Computed values

Ba$_{3}$PdBr$_{4}$ in I4/mcm, No. 140 by HSE06 hybrid DFT -> calculated band-gap energy 1.29 eV
alpha-LiAlSiO$_{4}$ in R3, No. 146 by DD-r2SCANH -> calculated band-gap energy 9.55 eV
AgCuS (silver copper sulfide) in Cmcm, No. 63 by r2SCAN meta-GGA -> calculated band-gap energy 0.42 eV [measured: AgCuS (room-temperature orthorhombic (beta), Cmc21): band gap 0.9 eV (optical diffuse reflectance)]
RbNd$_{2}$CuS$_{4}$ in Cmcm, No. 63 by HSE06 hybrid DFT (remark: 4f levels left out) -> calculated band-gap energy 1.81 eV
ZnNH (zinc imide) in Cc, No. 9 by r2SCAN meta-GGA -> calculated band-gap energy 1.14 eV
MgZr$_{3}$Nb$_{6}$ in P4/mmm, No. 123 by r2SCAN meta-GGA -> calculated band-gap energy 0.00 eV
NaSrCuC$_{4}$ in R3m, No. 160 by r2SCAN meta-GGA -> calculated band-gap energy 2.85 eV
copper platinum chloride (Cu2PtCl6) in R-3 by DD-r2SCANH with spin-orbit coupling -> calculated band-gap energy 1.82 eV
defect chalcopyrite zinc indium selenide by HSE06 with spin-orbit coupling -> calculated band-gap energy 1.83 eV [measured: band gap 1.82 eV (defect chalcopyrite, photoelectric)]
K$_{3}$Cu$_{3}$P$_{2}$ in R$\bar{3}$m, No. 166 by HSE06 hybrid DFT -> calculated band-gap energy 2.07 eV
LiTaOCl$_{4}$ in C2/m, No. 12 by HSE06 hybrid DFT -> calculated band-gap energy 3.84 eV
La$_{2}$RuIrC$_{4}$ in Pc, No. 7 by r2SCAN meta-GGA -> calculated band-gap energy 0.00 eV